Calculated properties

## Hf$_{3}$CrAl$_{2}$C$_{2}$ (space group P3m1)
r²SCAN results
remark: doubtful
N(E) within ~0.4 eV of E$_{F}$: 0.342 states/eV per atom

## CaNiGa$_{2}$ (space group Cmcm)
LDA results
remark: doubtful: it includes the strain energy of another functional's geometry
formation energy per atom: -0.56 eV atom⁻¹

## Zr$_{4}$PtCu(110) surface (space group P4/mmm), t$_{film}$ = 4.6 Å
EAM (force field) results
surface energy: 1.66 J m⁻²

## Zr$_{6}$RhAl$_{2}$ (space group P$\bar{6}$2m), Si replacing Al, sublattice concentration 1/6
mBEEF results
N(E) within ~0.4 eV of E$_{F}$: 0.971 states/eV per atom

## La$_{2}$Ni$_{4}$GeSb$_{3}$ (space group P$\bar{4}$m2), Si replacing Sb (4-fold site), sublattice concentration 1/12
LDA results
remark: doubtful: it includes the strain energy of another functional's geometry
substitution energy E$_{sub}$: -0.53 eV

## Y$_{5}$Ag$_{2}$In (space group I4/mcm), Mg replacing In, sublattice concentration 1/4
LDA results
N(E) within ~0.4 eV of E$_{F}$: 1.293 states/eV per atom

## ZnCrAlS$_{4}$ (space group Imma), neutral antisite Al on the Zn sublattice, 28-atom supercell
vdW-DF-cx results
remark: doubtful: the moment doesn't fit the electron count, so bands are partly filled on this k-mesh
total spin magnetic moment of the cell: 12.36 Bohr magnetons
maximum local spin moment: 3.077 Bohr magnetons

## CdZn$_{3}$O$_{4}$ (space group Pmn2$_{1}$), Cu replacing Cd, sublattice concentration 1/4
HSE06 results
calculated width of the largest electronic gap close to E$_{F}$: 2.047 eV
calculated ε(lowest unoccupied) − ε(highest occupied): 2.047 eV
total spin magnetic moment of the cell: 1 Bohr magnetons
maximum local spin moment: 0.781 Bohr magnetons
measured: CdZn3O4 (alloy, P63mc): band gap = 2.46 eV (film, near-band-edge luminescence)